Simulation summary

Task: estimate the HSE06 result for Sr₃SbBO₃ (space group P6₃/mmc).
Answer: calculated band gap 2.9 eV

Task: estimate the r²SCAN result for intermetallic YNi₃Ga₂ (space group P6̄2m).
Answer: nearest neighbours (Ni–Ga) 2.35 Å and nearest neighbours (Y–Ni) 2.82 Å

Q: What does r²SCAN give for intermetallic CaSc₂Ga₃ (space group P4/mmm)?
A: The volume is 20 Å³/atom.

As measured, LiTaO3 (R3c) has a volume of 10.57 Å³/atom (293 K, diffraction).
Task: estimate the r²SCAN result for lithium metatantalate (LiTaO₃) (space group Pnma).
Answer: volume 11 Å³/atom

Task: estimate the r2SCAN+rVV10 result for PdGe₄ (palladium germanide) (space group P4/nbm).
Answer: colour CIELAB (L*) 86, colour CIELAB (a*) 0.00, colour CIELAB (b*) -1 and colour CIELAB (C*) 1

Task: estimate the r²SCAN result for intermetallic Au₃Zn₂Al (space group Cmmm).
Answer: mean Bader charge (Au) -1.04 e, mean Bader charge (Zn) 0.61 e and mean Bader charge (Al) 1.90 e

Task: estimate the r2SCAN+U result for RbPuO3Cl (space group P21/m).
Answer: calculated least direct gap 1.67 eV and calculated band gap with spin-orbit coupling 1.44 eV

Q: What does r2SCAN+rVV10 give for C₄H₆O₄Zn (space group P2₁/c)?
A: The elastic constant (C46) is -1.1 GPa.

Q: What does r2SCAN+U shifted to the HSE06 gap give for Sr₄CoO₆ (strontium cobalt oxide) (space group R3̄c)?
A: The refractive index at long wavelengths is 2.13, the electronic permittivity is 4.55, the refractive index at 589 nm is 2.29, the birefringence at long wavelengths is 0.017, the birefringence at 589 nm is 0.019 and the Abbe number is 6.9.

Task: estimate the HSE06 result for Mn₃Sb(PO₄)₄ (space group Pm).
Answer: sizes of the largest moments within atomic spheres (Mn) 4.22 μB

Q: What does r2SCAN+rVV10 give for Ba₃TeSe₂ (space group P3̄m1)?
A: The bulk modulus is 38 GPa.

Q: What does r²SCAN give for pyrochlore Bi₂Rh₂O₇?
A: The mean Bader charge (Bi) is 2.03 e, the mean Bader charge (Rh) is 1.61 e and the mean Bader charge (O) is -1.04 e.